Simulation summary

PET-MAD-S 1.6 (machine-learned potential) predicts that CdHgZnTe3 (P3m1) has a compression modulus of 41 GPa.
PET-MAD-S 1.6 (machine-learned potential) predicts that SnGeSi2O8 (C2/m) has a compression modulus of 259 GPa.
PET-OMAD-S (machine-learned potential) gives Si₃C₅ (No. 215) a compression modulus of 232 GPa.
SevenNet-l3i5 (machine-learned potential) predicts that AlHg₄Sr₅ (No. 123) has a compression modulus of 29 GPa.
RPBE gives PtSi (platinum silicide) (No. 221) a compression modulus of 176 GPa.
SevenNet-l3i5 (machine-learned potential) predicts that AuAgSn2 (P3m1) has a compression modulus of 63 GPa.
PET-MAD-S 1.6 (machine-learned potential) gives YN (yttrium nitride) (No. 216) a compression modulus of 113 GPa.
DFT (PBEsol) gives AgLaSb₂ (No. 129) a compression modulus of 71 GPa. In the lab, it shows a bulk modulus of 74 GPa (powder, synchrotron XRD in a diamond anvil cell).
MACE-MPA-0 (machine-learned potential) gives AlGaIn₂S₆ (No. 187) a compression modulus of 82 GPa.
optB88-vdW predicts that ScSbSTe2 (R3m) has a compression modulus of 42 GPa.
PET-OMat-S (machine-learned potential) predicts that WTiCS (No. 187) has a compression modulus of 193 GPa.
PET-OMat-S (machine-learned potential) gives ScNi3 (Pm-3m) a compression modulus of 146 GPa.
PBE+D3(BJ) gives HfSe₂ (hafnium diselenide) (No. 29) a compression modulus of 82 GPa.
MACE-MPA-0 (machine-learned potential) predicts that YScLa₂O₆ (No. 14) has a compression modulus of 146 GPa.
PET-OMat-S (machine-learned potential) predicts that Ta5TiC2N4 (Cm) has a compression modulus of 285 GPa.
MACE-MPA-0 (machine-learned potential) gives La3GaN4 (Pm-3m) a compression modulus of 116 GPa.
MACE-MPA-0 (machine-learned potential) predicts that rock-salt lanthanum phosphide (No. 225) has a compression modulus of 69 GPa. In experiments on LaP (Fm-3m), the bulk modulus is 67 GPa.
MACE-MPA-0 (machine-learned potential) gives Au₃Be₄Mg (No. 146) a compression modulus of 130 GPa.
DFT (PBEsol) gives CoIrRuTa (No. 47) a compression modulus of 311 GPa.
PET-OMAD-S+D3(BJ) (machine-learned potential) predicts that GaCuSSe (No. 25) has a compression modulus of 82 GPa.
EAM (force field) predicts that Al (aluminum) has a compression modulus of 81 GPa. In experiments on it, the bulk modulus is 72 GPa (approximate value).
DFT (PBE) gives RuFeCr₂N (No. 123) a compression modulus of 296 GPa.
vdW-DF2 predicts that ordered Cd₀.₅Zn₀.₅Se (No. 156) has a compression modulus of 41 GPa.
optB88-vdW predicts that 2H-tin disulfide has a compression modulus of 37 GPa. As measured, it has a bulk modulus of 27.9 GPa.